Computed values

Experiment gives TiFeO3 (R-3) a = 5.088, c = 14.073 Å (ilmenite, 298 K).
Q: What does MS2 give for ilmenite TiFeO3?
A: The cell parameter a is 5.011 Å and the c-axis length is 13.114 Å.

As measured, Zn (P63/mmc) has a = 2.659, c = 4.935 Å (η, hexagonal).
Task: estimate the GGA-PBEsol result for hexagonal close-packed Zn.
Answer: cell parameter a 2.615 Å and c-axis length 4.769 Å

Measurements on In4Se3 (Pnnm) find a = 15.287, b = 12.306, c = 4.08 Å (powder X-ray diffraction, on the paper's own axes).
Task: estimate the GGA-PBE result for In4Se3 (No. 58).
Answer: cell parameter a 12.556 Å, b 15.687 Å and c-axis length 4.175 Å

Experiment gives CuCl2 (C2/m) a = 6.799, b = 3.294, c = 6.772 Å (monoclinic layered, 2.55 K, neutron powder diffraction, on the paper's own axes).
Task: estimate the vdW-DF3-opt2 result for tolbachite (CuCl2) (C2/m).
Answer: cell parameter a 6.871 Å, b 3.294 Å, c-axis length 6.592 Å and lattice angle β 121.05 °

Q: What does RPBE give for InCdCsTe3 (No. 15)?
A: The cell parameter a is 13.148 Å, the b is 13.148 Å, the c-axis length is 25.490 Å and the lattice angle β is 97.41 °.

In the lab, MoVO5 (P4/n) shows a = 6.608 Å.
Task: estimate the r²SCAN result for MoVO5 (No. 85).
Answer: cell parameter a 6.649 Å and c-axis length 4.317 Å

In the lab, ErPt2 (Fd-3m) shows a = 7.575 Å (diffraction).
Task: estimate the r²SCAN result for ErPt2 (Fd-3m).
Answer: cell parameter a 7.599 Å

In the lab, CaI2 (P-3m1) shows a = 4.48 Å (CdI2 type).
Q: What does r²SCAN0 give for CaI2 (No. 164)?
A: The cell parameter a is 4.520 Å and the c-axis length is 7.245 Å.